At the DFT (r2SCAN) level, SiC in Imm2 (+3% equibiaxial strain in (001), other strain components zero) shows a mean nearest-neighbour distance of 1.795 Å, a d_min(Si–first shell) of 1.926 Å and a distance from silicon to the furthest atom in its first coordination sphere of 1.971 Å.
At the BLYP level, BaMg2S3 in Immm shows an E_form of -1.91 eV atom⁻¹.
According to DFT (PBEsol), C2Si3Ge5 in R3m has an isotropic shear modulus μ (Hill approximation) of 57.72 GPa, a Hill Young's modulus EH of 143.9 GPa, an elastic stiffness c11 of 159.1 GPa, an elastic stiffness c12 of 55.15 GPa, an elastic stiffness c13 of 50.15 GPa and an elastic stiffness c33 of 235.0 GPa.
At the BLYP level, HfNb4 in R-3m shows an average DOS within approximately ±0.2 eV of the Fermi level of 1.563 states/eV per atom.
At the DFT (PBEsol) level, AgCuMgSnTe4 in I-4 (+2% uniaxial strain along [001]) (remark: without LO-TO splitting) shows a maximum zone-center phonon frequency (no LO-TO splitting) of 256 1/cm.
At the DFT (r2SCAN) level, Sc5InN6 in Pmmm shows a mean atomic volume of 11.6 Å³ per atom.
At the DFT (r2SCAN) level, L12 Cu3Al (remark: without LO-TO splitting) shows a maximum zone-center phonon frequency (no LO-TO splitting) of 304 1/cm.
At the DFT-LDA level, Pb3Sn2S4Se in R3m (biaxial ε∥ = -1.6%, (0001) plane) shows an energy relative to the unstrained structure of 3.593 meV atom⁻¹ and an avg. in-plane stress (+ = tension) of -1.442 GPa.
At the vdW-DF3-opt2 level, VFe4AlSi2 in R-3m (-2.25% biaxial strain in the (10-10) plane) shows a calculated energy band gap of 0.18 eV.
According to DFT (r2SCAN), KNa2CuO2 in I4/mmm has a volumetric mass density of 3.087 g/cm^3, a mean nearest-neighbour distance of 2.141 Å, an a-axis lattice constant of 4.611 Å, a lattice parameter c of 9.140 Å and a ⟨dNN⟩ (K site, 22-fold coordination) of 3.377 Å.
According to DFT (PBEsol), HfSiO4 in P4/nbm has a mean atomic volume of 9.6 Å³ per atom. In the lab, HfSiO4 (I41/amd) shows a volume of 10.73 Å³/atom (diffraction).
According to DFT (PBEsol), Sc3Pt2Al in Immm (biaxial ε∥ = -2%, (001) plane) has a mean atomic volume of 18.1 Å³ per atom.
At the WC level, PtAl5 in P-3m1 shows an average DOS within approximately ±0.2 eV of the Fermi level of 0.392 states/eV per atom.
At the SevenNet-0 (machine-learned potential) level, W2TaMo3 in P2/m shows a lowest ω_opt(Γ) (< 0 if imaginary) of 63.15 1/cm.
According to DFT (r2SCAN), Cs2CaI3Cl in Immm has a mean atomic volume of 46.6 Å³ per atom.
At the WC level, Au3Ag2In in P-6m2 shows an E_form of 0.02 eV atom⁻¹.
At the DFT (PBEsol) level, Zn2Si2Bi3Sb in C2 shows a volumetric mass density of 6.622 g/cm^3, a mean nearest-neighbour distance of 2.636 Å, an a-axis lattice constant of 13.66 Å, a lattice parameter b of 6.219 Å, a lattice parameter c of 6.174 Å and a cell angle beta (conventional cell) of 116.5 degrees.
According to HSEsol, scheelite GdVO4 has a mean atomic volume of 11.9 Å³ per atom. As measured, GdVO4 (I41/amd) has a volume of 13.63 Å³/atom (diffraction).
At the DFT (r2SCAN) level, SnBi4Se7 in P-3m1 shows a calculated energy band gap of 0.58 eV.
According to DFT (PBEsol), Zr2PdCu3Al2 in P3m1 has an average DOS within approximately ±0.2 eV of the Fermi level of 0.412 states/eV per atom, an isotropic shear modulus μ (Hill approximation) of 67.99 GPa, a Hill Young's modulus EH of 176.3 GPa, an elastic stiffness c11 of 239.0 GPa, an elastic stiffness c12 of 102.9 GPa and an elastic stiffness c13 of 90.63 GPa.
At the PET-OMat-S (machine-learned potential) level, MnFeAuAl3 in I4/mmm (remark: doubtful: it relaxed to a cell whose proportions differ from the given one's by over 8%) shows a lowest ω_opt(Γ) (< 0 if imaginary) of -43.39 1/cm.
According to DFT (PBEsol), TiRuO3 in R-3 (remark: without LO-TO splitting) has a maximum zone-center phonon frequency (no LO-TO splitting) of 613 1/cm.
At the r2SCAN+D3(BJ) level, Zn4InGaO7 in P63/mmc (biaxial ε∥ = -3.6%, (11-20) plane) shows a mean high-frequency relative permittivity of 4.114 and an orientationally averaged refractive index in the long-wavelength limit of 2.028.
According to DFT (r2SCAN), BaAlGaSe4 in Ama2 (-1.5% uniaxial strain along [001]) (remark: without LO-TO splitting) has a maximum zone-center phonon frequency (no LO-TO splitting) of 397 1/cm.